Computed values

Within PBEsol, a neutral vacant O site (next to 4 Y) in VY6O12 (R-3, No. 148) (38-atom cell) is found to have a mean outward shift of the defect site's first shell of neighbours of 0.180 Å and a largest shift of a host atom of 0.281 Å.
Within r²SCAN+D4, the (010) surface of Al2NP (Cm) (8.7 Å film) is found to have a computed band gap of 1.62 eV.
A neutral Sr interstitial in Ga4CaSrO8 (Imm2, No. 44) (28-atom cell, from the pure elements) was studied in PBEsol, where its formation energy equals -0.76 eV.
the (100) PbTe3 surface (P4/nmm, No. 129) (6.7 Å film) was studied in HSE06 (remark: doubtful), where its density of states within about 0.2 eV of the Fermi level equals 0.253 states/eV per atom.
Within HSE06, HgZnMg2F4 (P2/m, No. 10) (remark: doubtful: it includes the strain energy of another functional's geometry) is found to have an energy of mixing from MgHgF2 and MgZnF2 in the R-3m structure of -4.871 meV/atom.
Within r²SCAN, the (110) NiPt3Fe2 surface (P4/mmm, No. 123) (5.7 Å film) is found to have a surface energy of 2.25 J/m².
Within SevenNet-0 (machine-learned potential), a Cr-for-Rh substitution in L12 Rh3Ta (1 in 24) is found to have a substitution energy of 0.84 eV.
A Cl-for-Se substitution (4-fold site) in CuScBaSe3 (Cmcm, No. 63) (1 in 18) was studied in PET-OMAD-S (machine-learned potential), where its substitution energy equals -0.01 eV.
Within r²SCAN, a neutral vacant Ni site in NiIr9Ru2 (P4/mmm, No. 123) (48-atom cell) is found to have a mean outward shift of the defect site's first shell of neighbours of -0.013 Å and a largest shift of a host atom of 0.032 Å.
Si7C3 (Cm, No. 8) was studied in r²SCAN, where its lattice constant a equals 11.31 Å, its lattice constant b equals 3.323 Å and its lattice constant c equals 8.516 Å.
A neutral vacant Ir site (site 1 of 3) in Ir3Ru3V2 (Pm, No. 6) (32-atom cell) was studied in LDA, where its density of states within about 0.4 eV of the Fermi level equals 0.962 states/eV per atom.
Heusler TiCo2Al (Fm-3m) was studied in r²SCAN, where its density of states within about 0.4 eV of the Fermi level equals 0.347 states/eV per atom, its spin polarisation near the Fermi level equals 86.37 % and its largest spin moment on one atom equals 0.807 μB. In experiments on it, the ordered moment is 0.35 μB (for Co).
A neutral vacant Cd site (site 4 of 6) in Cd3MgS3Te (Cm, No. 8) (32-atom cell) was studied in HSE06, where its computed widest gap near the Fermi level equals 1.925 eV and its computed gap between filled and empty levels equals 1.925 eV.
Within EV93, Ni5Nb (F-43m, No. 216) is found to have a density of states within about 0.4 eV of the Fermi level of 1.000 states/eV per atom.
A Ge-for-Tl substitution in CoTlF6 (R-3, No. 148) (1 in 4) was studied in WC, where its density of states within about 0.4 eV of the Fermi level equals 0.453 states/eV per atom, its spin polarisation near the Fermi level equals -85.24 %, its net spin moment of the cell equals 14.98 μB and its largest spin moment on one atom equals 2.980 μB.
Within SevenNet-l3i5 (machine-learned potential), GaAlCu4Ni6 (C2/m, No. 12) (remark: doubtful: the cell and its end members may not have kept one structure) is found to have an energy of mixing from Ni3Cu2Ga and Ni3Cu2Al in the P-3m1 structure of -0.109 meV/atom.
A Pt-for-Mo substitution in Cr3Si-type SnMo3 (1 in 24) was studied in HSE06, where its substitution energy equals 0.63 eV.
Within LDA, the (100) mercury(II) selenide surface (Pmmn, No. 59) (4.3 Å film) is found to have an ionization potential of 5.62 eV. Experiment gives HgSe (F-43m) an ionisation energy of 5.8 eV (photoelectric threshold).
the (001) vanadium metal surface (Pm-3n, No. 223) (11.2 Å film) was studied in PBEsol+DMFT, where its largest lasting moment of a d shell in the paramagnet equals 1.232 μB, its largest instantaneous moment of a d shell equals 2.347 μB and its mass enhancement of the quasiparticles equals 1.566.
Within SevenNet-l3i5 (machine-learned potential), BiAu (Fm-3m, No. 225) is found to have a formation energy of -0.03 eV per atom.
the (11-20) Al2Ga3P4Sb surface (R3m, No. 160) (7.9 Å film) was studied in HSE06, where its electron affinity equals 3.97 eV.
Within HSE06, AlRh2Mg (P4/mmm, No. 123) is found to have a density of states within about 0.4 eV of the Fermi level of 0.239 states/eV per atom.
Within r²SCAN, CoMnNbHf (F-43m, No. 216) is found to have a formation energy of -0.13 eV per atom.
Within r²SCAN, SnAu2Sb2 (R-3m, No. 166) is found to have a volume of 24.1 Å³ per atom.
A neutral P vacancy (site 2 of 2) in Al7P2As3Sb2 (R3m) (56-atom cell) was studied in HSE06 (remark: doubtful), where its net spin moment of the cell equals 0.500 μB and its largest spin moment on one atom equals 0.044 μB.
Within PBEsol, Cl substituting for O (site 1 of 2) in LaCoO3 (Pnma) (4.17% Cl) is found to have a density of states within about 0.4 eV of the Fermi level of 0.631 states/eV per atom, a spin polarisation near the Fermi level of -53.36 %, a net spin moment of the cell of 10.16 μB and a largest spin moment on one atom of 1.271 μB.
An In-for-Mg substitution in Rh3Mg3Ge (R-3m, No. 166) (1 in 12) was studied in OFR2, where its density of states within about 0.4 eV of the Fermi level equals 0.280 states/eV per atom.
the (100) NbCoGe2 surface (P4/nmm, No. 129) (9.2 Å film) was studied in vdW-DF3-opt2, where its work function equals 4.69 eV.
the (001) GaHg2CsSe4 surface (I222, No. 23) (13.7 Å film) was studied in SevenNet-0 (machine-learned potential), where its surface energy equals 0.06 J/m².
A neutral Al antisite on the Te site in SnAl2Te (I-42d, No. 122) (32-atom cell, from the pure elements) was studied in r²SCAN, where its formation energy equals 3.16 eV.
A neutral Y antisite on the K site in YKFr2Br6 (Fm-3m, No. 225) (40-atom cell) was studied in r²SCAN, where its net spin moment of the cell equals 2.003 μB and its largest spin moment on one atom equals 0.692 μB.
Within LDA, the (110) W2Ti2C3 surface (C2/m, No. 12) (8.7 Å film) is found to have a density of states within about 0.2 eV of the Fermi level of 0.535 states/eV per atom.